{"formula": "NaYS2", "sg": "R-3m", "case": "neutral Y vacancy, 28-atom cell", "xc": "DFT-r2SCAN", "maximum spin magnetic moment on a single atom [Bohr magnetons]": 0.268}
{"formula": "GaN", "case": "(110) film, about 8 Å thick, with B for the outermost Ga", "xc": "DFT-PBE", "calculated minimum vertical band gap [eV]": 1.379}
{"formula": "Zr2Hf2N3(11-20) surface", "sg": "No. 160", "case": "film 6.4 angstroms in thickness", "xc": "DFT-PBE", "average nearest-neighbour interatomic distance [Å]": 2.121, "z_max − z_min of the slab's atomic positions [Å]": 4.801, "shortest interatomic distance [Å]": 2.035}
{"formula": "ZnCd2S2Se(11-20) surface", "sg": "No. 156", "case": "film 8.3 angstroms in thickness", "xc": "HSE06@PBE", "calculated VBM–CBM gap [eV]": 2.57}
{"formula": "TiNbRu4Al2", "sg": "R-3m", "case": "(11-20) surface, 6.4 Å film", "xc": "DFT-r2SCAN", "average DOS within approximately ±0.2 eV of the Fermi level [states/eV per atom]": 0.585}
{"formula": "WTeSe", "sg": "No. 12", "case": "two-dimensional structure, number of layers: 1", "xc": "rev-vdW-DF2", "me* [mₑ]": 0.34}
{"formula": "LaSH(100) surface", "sg": "No. 129", "case": "film 12.2 angstroms in thickness", "xc": "DFT-r2SCAN", "E_vac − E_CBM [eV]": 2.88}
{"formula": "ZrO2 (zirconia)", "sg": "No. 29", "case": "(100) surface plane, film 10.6 angstroms in thickness", "xc": "r2SCAN+rVV10", "remark": "doubtful: the cells may differ in a second way, such as a distortion that only some of them made, so their differences needn't come from the stated change", "surface formation energy [J/m²]": 1.70, "experiment": "ZrO2 (monoclinic, P21/c): mean surface energy 3.4 J/m² (surface enthalpy, anhydrous surface, averaged over facets, calorimetry on nanoparticles)"}
{"formula": "Pd6GeSi2", "sg": "No. 143", "case": "neutral silicon vacancy (site 1 of 2), supercell size: 27 atoms", "xc": "DFT-PBE", "average DOS within approximately ±0.4 eV of the Fermi level [states/eV per atom]": 0.358}
{"formula": "cubic strontium titanate", "sg": "No. 221", "case": "titanium-site nickel, substitution level 1/7", "xc": "DFT-PBEsol", "energy of substitution [eV]": 7.86}
{"formula": "MgGaInO4", "sg": "No. 160", "case": "neutral oxygen self-interstitial, supercell size: 28 atoms", "xc": "DFT-PBEsol", "maximum atomic displacement in the host lattice [Å]": 0.817}
{"formula": "HfSn5C6", "sg": "P31m", "xc": "DFT-PBE", "density [g cm⁻³]": 7.108, "average nearest-neighbour interatomic distance [Å]": 2.191, "a [Å]": 6.241, "length of lattice vector c [Å]": 5.847, "average distance d_avg from Sn to the 4 nearest atoms [Å]": 2.207, "average distance d_avg from Hf to the 4 nearest atoms [Å]": 2.179}
{"formula": "wurtzite mercury telluride(10-10) surface", "case": "film 4.0 angstroms in thickness", "xc": "PET-MAD-S 1.6 (machine-learned potential)", "surface formation energy [J/m²]": 0.14}
{"formula": "CuC2N2S2", "sg": "No. 2", "case": "neutral copper vacancy, 28-site supercell, all Δμ = 0 relative to the elemental phases", "xc": "r2SCAN+D3(BJ)", "remark": "doubtful: it includes the strain energy of another functional's geometry", "E_f [eV]": 2.49}
{"formula": "beta1-NiZn", "sg": "P4/mmm", "xc": "DFT (LDA)", "average DOS within approximately ±0.2 eV of the Fermi level [states/eV per atom]": 0.294}
{"formula": "VWS4", "sg": "No. 187", "case": "neutral vanadium-on-tungsten antisite defect, 24-site supercell, all Δμ = 0 relative to the elemental phases", "xc": "MACE-MPA-0 (machine-learned potential)", "remark": "doubtful: it includes the strain energy of another functional's geometry", "E_f [eV]": -0.16}
{"formula": "Ga4CaBaP4", "sg": "No. 164", "xc": "PET-MAD-S 1.6 (machine-learned potential)", "remark": "without LO-TO splitting", "top zone-centre optical mode [1/cm]": 355}
{"formula": "GaInSc2Mg2C4", "sg": "No. 121", "xc": "PET-OMat-S (machine-learned potential)", "remark": "doubtful: the cell and its end members may not have kept one structure", "ΔE_mix vs. P-4m2 MgScInC2 and P-4m2 MgScGaC2 [meV atom⁻¹]": 5.366}
{"formula": "Na3PSe4", "sg": "P-421c", "xc": "DFT-PBE", "formation enthalpy [eV/atom]": -0.76}
{"formula": "WMoTe4", "case": "two-dimensional structure", "xc": "AM05", "calculated VBM–CBM gap [eV]": 0.00}
{"formula": "delta-tungsten mononitride", "xc": "DFT (LDA)", "average DOS within approximately ±0.2 eV of the Fermi level [states/eV per atom]": 0.510, "average vF [10⁵ m/s]": 7.126}
{"formula": "Sb2SeTe2", "sg": "No. 160", "xc": "HSE06@PBE", "calculated VBM–CBM gap [eV]": 0.22, "experiment": "Sb2SeTe2 (R-3m): band gap 0.34 eV (296 K, optical transmission)"}
{"formula": "IrPd2NiGe2", "sg": "P-4m2", "case": "(001) surface, 19.1 Å film", "xc": "DFT-PBE", "average DOS within approximately ±0.2 eV of the Fermi level [states/eV per atom]": 0.453}
{"formula": "CuMgO3(0001) surface", "sg": "No. 148", "case": "film 4.6 angstroms in thickness", "xc": "DFT-r2SCAN", "surface formation energy [J/m²]": 1.17}